| crystal | symmetry | system | method | remark | result | observed |
|---|---|---|---|---|---|---|
| GeBi₂Sb₂Te₇ | P3̄m1, no. 164 | substitutional P impurity at the Te site (P_Te) (next to 3 Ge and 3 Sb), 1 in 21 | rev-vdW-DF2 | - | cell parameter a 4.311 angstrom; lattice parameter c 23.74 angstrom; avg. dopant–NN distance (6 neighbors) 2.820 angstrom; relative variation of the volume per atom -2.032 % | - |
| NbTaY₂O₈ | C2, no. 5 | - | DFT-r2SCAN | - | cell parameter a 7.022 angstrom; b 10.97 angstrom; lattice parameter c 5.072 angstrom | - |
| Ga₂In₆PAs₇ | Pm, no. 6 | substitutional Zn impurity at the Ga site (Zn_Ga) (next to 3 As and 1 P), 1 in 4 | DFT-r2SCAN | - | cell parameter a 5.960 angstrom; b 4.204 angstrom; lattice parameter c 16.96 angstrom; avg. dopant–NN distance (4 neighbors) 2.469 angstrom; relative variation of the volume per atom -0.243 % | - |
| ordered Ta₀.₅Nb₀.₅C | P4/mmm, no. 123 | - | DFT-r2SCAN | - | cell parameter a 3.163 angstrom; lattice parameter c 4.474 angstrom | - |
| Pb₃C₂Ge | P3m1, no. 156 | - | DFT-PBE | - | cell parameter a 3.975 angstrom; lattice parameter c 10.27 angstrom | - |
| CuPt-ordered Ga2PAs | R3m | - | DFT-PBE | - | cell parameter a 3.980 angstrom; lattice parameter c 19.50 angstrom; mass per unit volume 4.569 g/cm³; average distance from each atom to its closest neighbor 2.413 angstrom; shortest interatomic distance d_min 2.388 angstrom | - |
| wurtzite Si₀.₅Ge₀.₅ | P6₃mc, no. 186 | substitutional In impurity at the Si site (In_Si), 5.56% In | DFT (LDA) | - | cell parameter a 3.894 angstrom; lattice parameter c 6.430 angstrom; avg. dopant–NN distance (4 neighbors) 2.534 angstrom; relative variation of the volume per atom 1.412 % | - |
| SnPt₂Gd | P6₃/mmc, no. 194 | - | DFT-PBEsol | - | cell parameter a 4.529 angstrom; lattice parameter c 9.002 angstrom | a = 4.532, c = 9.065 Å (X-ray diffraction) |
| GaSc₂N₃ | P3̄m1, no. 164 | - | DFT-PBE | - | cell parameter a 3.161 angstrom; lattice parameter c 7.588 angstrom; mass per unit volume 5.100 g/cm³; average distance from each atom to its closest neighbor 2.210 angstrom; average nearest-neighbor distance around Ga (CN = 6) 2.183 angstrom | - |
| ZrHfYLi | P3m1, no. 156 | substitutional Ta impurity at the Hf site (Ta_Hf), 25% Ta | DFT-PBEsol | - | cell parameter a 3.193 angstrom; lattice parameter c 10.57 angstrom; avg. dopant–NN distance (12 neighbors) 3.116 angstrom; relative variation of the volume per atom -1.967 % | - |
| FeMn | P4/mmm, no. 123 | - | DFT-PBEsol | doubtful | cell parameter a 2.433 angstrom; lattice parameter c 3.447 angstrom; mass per unit volume 9.019 g/cm³; average distance from each atom to its closest neighbor 2.433 angstrom; shortest interatomic distance d_min 2.433 angstrom | - |
| TiSrO₃ | P4/mbm, no. 127 | - | DFT-PBEsol | - | cell parameter a 5.510 angstrom; lattice parameter c 3.896 angstrom; mass per unit volume 5.153 g/cm³; average distance from each atom to its closest neighbor 2.108 angstrom; average nearest-neighbor distance around Ti (CN = 6) 1.948 angstrom | TiSrO3 (Pm-3m): density 5.13 g/cm³ (synthetic) |
| ordered Ge₀.₉Si₀.₁ | R3m, no. 160 | - | DFT-PBEsol | - | cell parameter a 4.004 angstrom; lattice parameter c 48.97 angstrom | - |
| Ni₃CoB₂ | Fmm2, no. 42 | - | DFT-PBEsol | - | cell parameter a 4.185 angstrom; b 6.952 angstrom; lattice parameter c 6.965 angstrom | - |
| GaCo₃ | P6₃/mmc, no. 194 | substitutional Li impurity at the Ga site (Li_Ga), 1 in 6 | DFT-PBEsol | - | cell parameter a 4.992 angstrom; lattice parameter c 4.041 angstrom; avg. dopant–NN distance (12 neighbors) 2.472 angstrom; relative variation of the volume per atom -0.679 % | - |
| VMoS₄ | P3̄m1, no. 164 | - | PBE+D3(BJ) | - | cell parameter a 3.146 angstrom; lattice parameter c 23.63 angstrom | - |